Calculated properties

At the PBEsol level, PtS2 in P-3m1 (+2% uniaxial strain along [1-100]) shows a theoretical energy band gap of 0.00 eV. In experiments on unstrained PtS2 (P-3m1), the band gap is 0.95 eV (layer-type structure).

According to PBEsol+SOC, SbAlP2 in P-4m2 (in the GaAlP2 lattice) has a theoretical energy band gap of 0.00 eV.

According to RPBE, a nanosheet of tantalum(IV) sulfide has a theoretical energy band gap of 0.00 eV.

At the HSE06@PBE level, Hf2ZrO6 in P-3m1 shows a theoretical energy band gap of 5.57 eV.

According to r2SCAN, monoclinic GaAlO3 has a theoretical energy band gap of 3.63 eV. Experimentally, GaAlO3 (alloy, R-3c) has a band gap of 6.45 eV (film, XPS energy-loss onset).

At the GW (G0W0@PBE) level, rutile stannic oxide ((110) plane strained biaxially by +1.5%) shows a theoretical energy band gap of 2.11 eV. Experiment gives unstrained SnO2 (rutile, P42/mnm) a band gap of 3.5 eV.

At the PBEsol level, hexagonal yttrium monoaluminate shows a theoretical energy band gap of 3.60 eV.

According to HSE06@PBE, M'-yttrium orthotantalate ((001) plane strained biaxially by -0.75%) has a theoretical energy band gap of 5.94 eV. When unstrained YTaO4 (P2/c) is measured, the band gap is 5.1 eV (powder, absorption edge and luminescence excitation).

At the HSE06+D3(BJ)-ATM level, Ga3AlP3Sb in Pmm2 (on the lattice of Ga3AlAs3Sb) shows a theoretical energy band gap of 1.38 eV.

At the LDA level, Sc2GaN3 in Immm shows a theoretical energy band gap of 0.76 eV.

At the PBE0@PBE level, LaAgSeTe in P2_1/c (in the LaAgSTe lattice) shows a theoretical energy band gap of 1.98 eV.

At the HSE03 level, InSb3Se3Te3 in Cm shows a theoretical energy band gap of 0.30 eV.